Formula; Symmetry; Method; Remark; Volume [Å^3/atom]; measured
face-centered cubic metallic rhodium; -; DFT-PBE; -; 14.0; volume = 13.75 Å³/atom (diffraction)
CsScBr2Cl; P4/mmm; DFT-PBEsol; -; 29.2; -
SnSi2Ge3; Cm; PET-OMat-S (machine-learned potential); -; 24.3; -
Mg2CdZnCu2O6; Cm; MACE-MPA-0 (machine-learned potential); -; 12.8; -
LiZnPTe3Se; P1; rev-vdW-DF2; doubtful: the cells may differ in a second way, such as a distortion that only some of them made, so their differences needn't come from the stated change; 29.7; -
PdPt2Co3O6; C2/m; DFT-PBEsol; -; 10.1; -
Zn5Se4Te; I-4m2; DFT-PBE; -; 24.6; -
Ge5C3; P-43m; GFN1-xTB (tight binding); -; 15.3; -
Ru4Te5Se3; R3; DFT-PBEsol; -; 20.0; -
MgZnSc4S8; F-43m; DFT-PBEsol; -; 20.6; -
CoNiAl; P3m1; MACE-MPA-0 (machine-learned potential); -; 11.9; -
thorium diantimonide; P4/nmm; DFT-PBEsol; -; 28.6; volume = 28.97 Å³/atom (diffraction)
In3PAsSb; Cm; PET-MAD-S 1.6 (machine-learned potential); -; 29.4; -
Cs2SnBr2I4; I4/mmm; DFT-PBEsol; -; 40.6; -
rutile magnesium fluoride; -; DFT-PBE; -; 11.6; volume = 10.88 Å³/atom (diffraction)
CdZnSn2O6; R3; DFT-PBEsol; -; 12.5; -
CsBaI3; Pnma; DFT-r2SCAN; -; 50.8; -
molybdic oxide; P4/nmm; DFT-PBE; -; 14.7; MoO3 (Pnma): volume = 12.69 Å³/atom (diffraction)
In2GaAlP4; Cm; PET-OMAD-S (machine-learned potential); -; 22.7; -
TiSiO4; P2/c; rigid-ion Morse (force field); doubtful: it relaxed to a cell whose proportions differ from the given one's by over 8%; 10.2; -
Zr6C5N; P-31m; DFT-PBEsol; -; 12.6; -
silicon-II; -; CHGNet 0.3.0 (machine-learned potential); -; 15.3; Si (Fd-3m): volume = 20.02 Å³/atom (diffraction)
NaLiN2O6; R-3; DFT-PBE; -; 11.4; -
BiSbAs2SeTe5; Cm; PET-MAD-S 1.6+D3(BJ) (machine-learned potential); -; 30.6; -